Formula; Space group; Case; observed; Theory; Remark; Result
carbon; -; nanosheet; -; AM05; doubtful; workfunction 4.45 eV
trigonal N₂NbTa; P3̄m1, No. 164; -; -; rev-vdW-DF2; -; mean atomic volume 10.8 Å3/atom
orthorhombic In₄SSe₂Te; Fmm2, No. 42; biaxially strained by -3% in the (001) plane; -; PET-OMAD-S (machine-learned potential); -; mean atomic volume 26.1 Å3/atom
WC-type molybdenum phosphide; -; ε_[112̄0] = +3.6%, uniaxial; unstrained MoP (P-6m2): volume = 14.35 Å³/atom (diffraction); GGA-PBE; -; mean atomic volume 14.8 Å3/atom
cubic O₂Pr; -; under 4 GPa; -; PET-OMat-S (machine-learned potential); -; wavenumber of the lowest-lying optical phonon at the Brillouin zone centre (negative if imaginary) 239.0 cm^-1
orthorhombic Mn₂NNi₂; Cmmm, No. 65; under 3 GPa; -; GGA-PBE; -; "density of states within about 0.2 eV of the Fermi energy 0.727 states/eV per atom; spin polarization around the Fermi energy -26.78 %; largest local magnetic moment (spin contribution) 2.725 μB"
monoclinic AlB₂N₃; C2/m, No. 12; -; -; LDA; doubtful: it includes the strain energy of another functional's geometry; formation enthalpy -1.21 eV per atom
cubic Ba₂O₆TiZr; Fm3̄m, No. 225; under 7.5 GPa; -; GGA-PBE; -; mean atomic volume 13.4 Å3/atom
tetragonal LuO₈Si₂Ta; I4̄, No. 82; -; -; GGA-PBEsol; doubtful: the k-points may have missed a band edge, or a crossing of bands; electron band mass 3.75 mₑ
delafossite CuO₂Rh; R3̄m, No. 166; +3.6% equibiaxial strain in (0001), other strain components zero; -; PET-OMAD-S (machine-learned potential); -; wavenumber of the lowest-lying optical phonon at the Brillouin zone centre (negative if imaginary) 124.6 cm^-1
NaBa3BiO6; R-3c; -1% uniaxial strain along [1-100]; -; LDA; -; "unit-cell parameter c 12.03 Å; mass per unit volume 6.716 g/cm3; mean nearest-neighbour (NN) spacing 2.281 Å; shortest Na nearest-neighbour distance 2.450 Å; first-shell Na bond distance (max.) 2.467 Å; strain averaged over the two transverse directions 0.310 %"
tetragonal CaO₂Zn; P4̄m2, No. 115; -; -; HSE06@PBE; -; calculated direct band gap 3.773 eV
trigonal Ag₂BrCl₂Li; P3m1, No. 156; biaxially strained by -1.5% in the (0001) plane; -; GGA-PBE; -; mean atomic volume 21.6 Å3/atom
TaVO5; P21/m; -; -; GGA-PBEsol; -; calculated direct band gap 1.748 eV
GeSi3; P-4m2; -; -; PET-OMAD-S (machine-learned potential); -; mean atomic volume 20.6 Å3/atom
orthorhombic La-123; -; ε_[001] = +2%, uniaxial; -; PBE+D3(BJ); -; calculated energy gap 0.00 eV
monoclinic LiMn₂NaS₄; Pm, No. 6; biaxially strained by -3% in the (001) plane; -; MACE-MPA-0 (machine-learned potential); -; mean atomic volume 21.1 Å3/atom
tetragonal KO₆ScTi₂; P4/mmm, No. 123; -; -; GGA-PBEsol; -; "wavenumber of the lowest-lying optical phonon at the Brillouin zone centre (negative if imaginary) -282.6 cm^-1; mean electronic dielectric constant ε∞ 7.358"
Ni4Pt2Si3; Amm2; -0.5% uniaxial strain along [010]; -; MACE-MPA-0 (machine-learned potential); -; "strain energy per atom 0.130 meV atom⁻¹; σ_uniaxial (tensile > 0) -0.665 GPa"
trigonal Cd₂STe; P3m1, No. 156; -; -; MACE-MPA-0 (machine-learned potential); without LO-TO splitting; highest-frequency Γ mode without LO–TO splitting 227 cm^-1
tetragonal BiCa₂O₆Ta; P4/mmm, No. 123; -; -; LAK; doubtful; density of states within about 0.2 eV of the Fermi energy 0.096 states/eV per atom
tetragonal Ca₂Ni₆P₅; I4/mmm, No. 139; -; -; r²SCAN; -; density of states within about 0.4 eV of the Fermi energy 0.535 states/eV per atom
rhombohedral antimony(III) selenide; R3̄m, No. 166; -; -; optB88-vdW; -; "Hill shear modulus 23.00 GPa; E_Hill 57.85 GPa; elastic modulus C11 87.85 GPa; elastic modulus C12 24.64 GPa; elastic modulus C13 25.93 GPa; elastic modulus C33 45.81 GPa"
orthorhombic As₃GaIn₃Sb; Pmm2, No. 25; -; -; MACE-MPA-0 (machine-learned potential); -; wavenumber of the lowest-lying optical phonon at the Brillouin zone centre (negative if imaginary) 46.73 cm^-1
trigonal AuBS₂; P3m1, No. 156; -; -; GGA-PBEsol; -; formation enthalpy 0.09 eV per atom
cubic zirconium mononitride; Fm3̄m, No. 225; using the TiN cell parameters; "unstrained ZrN (fcc, Fm-3m): Young's modulus = 510 GPa; unstrained ZrN (rock salt, Fm-3m): shear modulus = 153 GPa (average shear modulus)"; GGA-PBE; -; "density of states within about 0.2 eV of the Fermi energy 0.265 states/eV per atom; avg. Fermi velocity vF 11.98 10⁵ m/s; Hill shear modulus 253.8 GPa; E_Hill 670.0 GPa; elastic modulus C11 1385 GPa; elastic modulus C12 236.8 GPa"
spinel Mg₂O₄V; -; ferromagnetic order; -; GGA-PBEsol; doubtful: the average over energy may be far from the value at the Fermi level itself, and can even change the other way; density of states within about 0.4 eV of the Fermi energy 0.369 states/eV per atom
trigonal As₂In₃Sb; P3m1, No. 156; -; -; GGA-PBEsol; -; mean atomic volume 30.4 Å3/atom
monoclinic GeN₄SnZn₂; Pc, No. 7; -; -; GGA-PBE; doubtful: the differences between the cells may be largely numerical noise or rounding; electron band mass 0.09 mₑ
trigonal Cu₂GaInO₄; P3̄m1, No. 164; -; -; SevenNet-0+D3(BJ) (machine-learned potential); -; "elastic modulus C44 10.85 GPa; ν_VRH 0.401; longitudinal sound velocity vl (polycrystalline) 5.369 km s⁻¹; vt (polycrystal) 2.187 km s⁻¹; θD from the mean sound velocity 317.7 K"
trigonal HgTe₂Zn; P3m1, No. 156; biaxially strained by -1.5% in the (0001) plane; -; GGA-PBE; -; "strain energy per atom 3.610 meV atom⁻¹; average in-plane stress (σxx + σyy)/2 (tensile > 0) -1.145 GPa"
hexagonal BaBr2; P-62m; -; -; HSE06@PBE; -; calculated energy gap 4.89 eV